Calculated properties

cesium bismuth bromide (Cs3BiBr6) (#225) by r²SCAN+rVV10 -> net spin moment 0.00 μB per atom
lithium vanadium molybdenum chloride (LiVMoCl6) (#149) by r²SCAN+U -> volume per atom 23.0 Å^3/atom
Ba2Mn3FeSb4 (Cmme) by r2SCAN -> formation energy -0.64 eV/atom
Si2B7N9 (R3m) by PBE -> formation energy -1.09 eV/atom
NaPF6 (#132) by r2SCAN -> volume per atom 11.6 Å^3/atom [experiment: NaPF6 (Fm-3m): volume = 13.79 Å³/atom (diffraction)]
K2LaIO6 (#225) by PBE -> formation energy -1.66 eV/atom
potassium molybdenum bromide (K2MoBr6) (#128) by r²SCAN+rVV10 -> net spin moment 0.00 μB per atom
KAgMn3Se4 (Cmm2) by r²SCAN+rVV10 -> computed minimum vertical gap between the valence and conduction bands 1.59 eV
potassium copper oxide (KCu3O4) (#65) by r2SCAN -> net spin moment 0.00 μB per atom
NaVBr3 (R3c) by r²SCAN+U+rVV10 -> maximum atomic magnetic moment μ_max 2.61 μ_B, saturation magnetization 0.27 T, energy of the lowest non-ferromagnetic order relative to the ferromagnetic state 0.9 meV per magnetic atom
tantalum selenide (TaSe2) (#58) by PBE -> density ρ 8.73 g/cm³, ΔE vs. competing phases 195 meV per atom, cohesive energy (E_coh) 5.08 eV/atom, total DOS at the Fermi energy 0.33 per eV per atom [experiment: TaSe2 (α): density = 8.6 g/cm³]
BaRuO2N (#63) by r²SCAN+rVV10 -> spin polarisation of the current along its most favourable direction 0.0 %, maximum altermagnetic spin splitting 0.00 eV, average AM spin splitting 0.000 eV
ScHf2NbCu2 (P4/mmm) by r2SCAN -> formation energy -0.10 eV/atom
sodium gold oxide (Na3AuO2) (#69) by DD-r²SCANH with spin-orbit coupling -> computed E_gap 3.65 eV
barium tantalum sulfide (Ba5Ta4S15) (#166) by HSEsol -> computed minimum vertical gap between the valence and conduction bands 0.82 eV, computed electronic band gap E_g with SOC included 0.71 eV, density ρ 5.56 g/cm³, ΔE vs. competing phases 26 meV per atom
barium nickel manganese oxide (BaNi2MnO6) (#149) by r2SCAN -> volume per atom 13.0 Å^3/atom
potassium vanadium molybdenum fluoride (KVMoF6) (#47) by r²SCAN+U+rVV10 -> formation energy -2.92 eV/atom
Cs2RbCaCl5 (Pmc21) by r²SCAN+rVV10 -> volume per atom 36.2 Å^3/atom
YPaBr8 (I-4) by HSE06 -> computed E_gap 2.19 eV
rubidium sodium indium telluride (RbNaIn2Te4) (#124) by r²SCAN+rVV10 -> G 12.6 GPa, E-modulus 31.7 GPa
LiSiBO4 (#20) by DD-r²SCANH -> computed E_gap 10.72 eV
NaMn3O6 (P1) by r2SCAN -> formation energy -2.03 eV/atom
scandium chloride (Sc5Cl8) (#12) by r2SCAN -> maximum atomic magnetic moment μ_max 0.35 μ_B, saturation magnetization 0.00 T, unsigned degree of spin polarisation at E_F 0.0 %, energy of the lowest non-ferromagnetic order relative to the ferromagnetic state -4 meV per magnetic atom
zeta-Nb4C3 by PBE -> computed E_gap 0.00 eV